formula  symmetry  system  theory  result  expt.
tetragonal hafnium niobium carbide (HfNbC$_{2}$)  P4/mmm  using the TaNbC$_{2}$ cell parameters  DFT-PBEsol  intrinsic resistivity at 300 K 14.2 uOhm cm  -
WNbAlC  P-6m2  -  DFT-r2SCAN  bulk modulus B$_{0}$ 207 GPa  -
rhombohedral InGaNAs  R3m  -  DFT-r2SCAN  a-axis lattice constant 3.691 Å; lattice parameter c 19.41 Å; ρ$_{calc}$ 5.948 g/cm^3; average nearest-neighbour interatomic distance 2.243 Å  -
trigonal scandium aluminum nitride (ScAl$_{2}$N$_{3}$)  P3m1  +3% strain along [0001], no Poisson relaxation  DFT-PBE  ΔE vs. the undeformed cell 11.61 meV per atom; tension-positive uniaxial stress 10.16 GPa  -
rhombohedral nickel indium sulfide (Ni$_{3}$In$_{2}$S$_{2}$)  R$\bar{3}$m  -  DFT-PBEsol  ρ$_{calc}$ 7.129 g/cm^3; average nearest-neighbour interatomic distance 2.299 Å; a-axis lattice constant 5.320 Å; lattice parameter c 13.39 Å; average In-site bond length (first coordination sphere) 2.725 Å  a = 5.375, c = 13.564 Å (shandite, rhombohedral, 300 K, hexagonal setting, powder XRD)
NaCl-type caesium fluoride  -  at p = 3 GPa  PET-OMAD-S (machine-learned potential)  isotropic shear modulus μ (Hill approximation) 12.52 GPa; E$_{VRH}$ 33.98 GPa; c$_{11}$ 78.88 GPa; c$_{12}$ 20.12 GPa; c$_{44}$ 6.47 GPa; Voigt-Reuss-Hill Poisson ratio ν$_{VRH}$ 0.357  CsF (Fm-3m) at ambient pressure: Poisson's ratio = 0.318 (Voigt-Reuss-Hill average of Haussühl's measured elastic constants); CsF (NaCl structure, Fm-3m) at ambient pressure: shear modulus = 9.61 GPa (polycrystal, 298 K, Voigt-Reuss-Hill average of single-crystal constants, from single-crystal elastic constants), Young's modulus = 25.41 GPa (polycrystal, 298 K, Voigt-Reuss-Hill average of single-crystal constants, from single-crystal elastic constants), C11 = 44.06 GPa (single crystal, 298 K, adiabatic, ultrasonic), C12 = 13.8 GPa, C44 = 7.03 GPa
NaI  Fm-3m  at 1 GPa  PET-OMAD-S (machine-learned potential)  bulk modulus B$_{0}$ 21 GPa  NaI (rocksalt, Fm-3m) at ambient pressure: bulk modulus = 15.1 GPa (293 K)
dolomite CaMgC2O6  R-3  at 6 GPa  DFT-PBE  electron effective mass m* 1.96 m0  -
ZnO  F-43m  +1% uniaxial strain along [001]  DFT-PBEsol  volume 11.8 Å³/atom  unstrained ZnO (P63mc): volume = 11.80 Å³/atom (diffraction)
body-centered cubic elemental tantalum  -  -  DFT-PBEsol  largest normal-mode wavenumber at the simulation cell's Brillouin-zone center 168.7 1/cm; Voigt-Reuss-Hill Poisson ratio ν$_{VRH}$ 0.353; speed of sound (longitudinal, polycrystalline) 4.207 km/s; transverse elastic wave velocity in the polycrystal 2.007 km/s; elastic Debye temperature θ$_{D}$ 258.0 K  Poisson's ratio = 0.342 (bcc, 298 K), longitudinal speed of sound = 4.14 km/s, transverse speed of sound = 2090 m/s, or 2.09 km/s (isotropic, derived from tabulated elastic moduli), Debye temperature = 230 K (calorimetric, low temperature)
gamma titanium monoaluminide  -  (001) in-plane biaxial strain of +3%  DFT-r2SCAN  ρ$_{0λ}$ within the basal plane 8.230 10⁻¹⁶ Ω m²; product of resistivity and electron mean free path along the c direction 10.91 10⁻¹⁶ Ω m²; ⟨σ$_{∥}$⟩ (tension positive) 4.747 GPa  -
HfNbN  P3m1  -  PW91  enthalpy of formation -1.11 eV per atom  -
BN  Fmm2  -  GFN1-xTB (tight binding)  volume 9.3 Å³/atom  BN (F-43m): volume = 5.91 Å³/atom (diffraction)
C40 chromium disilicide  P6$_{2}$22  -  DFT-PBEsol  a-axis lattice constant 4.367 Å; lattice parameter c 6.316 Å; ρ$_{calc}$ 5.167 g/cm^3; average nearest-neighbour interatomic distance 2.453 Å  a = 4.422 Å, density = 4910 kg/m³ (C40)
EuGe2-type strontium digermanide  -  -  DFT-PBEsol  enthalpy of formation -0.54 eV per atom  -
tetragonal hafnium tantalum carbide (HfTaC$_{2}$)  P4/mmm  periodic 1/1 multilayer  DFT-r2SCAN  intrinsic resistivity at 300 K 17.9 uOhm cm  -